DFT results

DFT (LDA) gives As substituting for Ge in L12 Ni3Ge (Pm-3m) (12.5% As) (remark: doubtful: the average over energy may be far from the value at the Fermi level itself, and can even change the other way) a density of states within about 0.4 eV of the Fermi level of 0.649 states/eV per atom. HISS gives BaCu2Al (C2/m) (remark: doubtful) a density of states within about 0.4 eV of the Fermi level of 0.486 states/eV per atom. r²SCAN+rVV10 gives CrSeI (P2_1/m) a mean spacing of the layers of 6.489 Å. r²SCAN+D3(BJ) gives a neutral Cu-on-Pd antisite in ZrTiPd2Cu2Al2 (P-4m2) (32-atom cell) a density of states within about 0.4 eV of the Fermi level of 0.394 states/eV per atom. MN15 predicts that a neutral tellurium vacancy (site 2 of 3) in Mo2STe3 (P3m1) (periodic cell with 24 atoms) (remark: doubtful: the step to a band edge, which was taken from another method's bands, may not hold here) has a calculated widest gap near the Fermi level of 1.994 eV and a calculated gap between filled and empty levels of 1.994 eV. hybrid DFT (HSE06) gives CdZnSiGeAs4 (I-4) a mean electron mass of 0.07 m_e. hybrid DFT (HSE06) predicts that a (001)-oriented CuGaOS surface (P2_1/c) (d_slab = 14.7 Å) has a surface energy of 0.60 J/m2. SevenNet-0+D3(BJ) (machine-learned potential) predicts that K3Ag3Sb2 (R-3m) has an elastic constant C44 of 6.70 GPa, a Poisson's ratio (Hill average) of 0.334, a longitudinal speed of sound in a polycrystal of 2.673 km/s, a transverse speed of sound in a polycrystal of 1.335 km/s and an elastic Debye temperature of 144.3 K. SevenNet-0 (machine-learned potential) predicts that tellurium-site iodine in Cu2ZnSiS2Te2 (Fmm2) (1 in every 8 substituted) has a substitution energy of -0.04 eV. rVV10 gives Ag2TeI6 (P-31m) an energy of formation of -0.50 eV/atom. vdW-DF gives a (010)-oriented Sr3Ir2Ga4 surface (C2/m) (d_slab = 8.9 Å) a work function of 2.82 eV. AM05 predicts that a neutral S-on-Hg antisite in HgZn2S2Te (P3m1) (24-atom cell, from the pure elements) (remark: doubtful: it includes the strain energy of another functional's geometry) has a defect formation energy of 2.25 eV. DFT (r2SCAN) gives tin-site gallium in Ba2ZrSnO6 (Fm-3m) (1 in every 4 substituted) a substitution energy of 2.02 eV. DFT (LDA) predicts that orthorhombic inverse perovskite Sr3SiO has a calculated widest gap near the Fermi level of 0.247 eV and a calculated gap between filled and empty levels of 0.247 eV. In the lab, it shows a band gap of 0.84 eV (powder, diffuse reflectance). PBEsol+D3 gives Ga3AlSe2S2 (Cm) a calculated band gap of 1.18 eV. HISS gives a (010)-oriented BaScAuSe3 surface (P2_1/m) (d_slab = 8.1 Å) an electron affinity of 2.79 eV. r²SCAN-L predicts that a neutral calcium self-interstitial in Ca3Mg4La (P4/mmm) (32-atom host supercell, chemical potentials taken from the elemental phases) (remark: doubtful: it includes the strain energy of another functional's geometry) has a defect formation energy of 2.06 eV. HISS gives Bi substituting for Mo in A15 Mo3Ge (Pm-3n) (1 in 24) a density of states within about 0.4 eV of the Fermi level of 0.412 states/eV per atom. mBEEF gives Sc2InSe (R-3m) a density of states within about 0.2 eV of the Fermi level of 0.522 states/eV per atom and a mean Fermi velocity of 4.131 10⁵ m/s. hybrid DFT (HSE06) predicts that titanium-site tin (site 1 of 3) in Ti3NbAl2N2 (P3m1) (1 in every 12 substituted) has a density of states within about 0.4 eV of the Fermi level of 0.325 states/eV per atom. r²SCAN+SOC gives a neutral gold vacancy (site 2 of 2) in PdAu6Sn (P-6m2) (periodic cell with 24 atoms) a density of states within about 0.4 eV of the Fermi level of 0.340 states/eV per atom. DFT (r2SCAN) gives a neutral sulfur self-interstitial in Mn2Cr3AlS8 (R-3m) (28-atom host supercell, chemical potentials taken from the elemental phases) a defect formation energy of 2.03 eV. DFT (PBEsol) gives the (110) surface of Co2P2O7 (C2/m) (15.0 Å film) (remark: doubtful: the cell isn't fully relaxed) a net moment of 0.55 μB/atom. r²SCAN+SOC gives a neutral molybdenum vacancy (site 2 of 4) in Mo4C3 (R3m) (periodic cell with 28 atoms) (remark: doubtful: the average over energy may be far from the value at the Fermi level itself, and can even change the other way) a density of states within about 0.4 eV of the Fermi level of 0.447 states/eV per atom.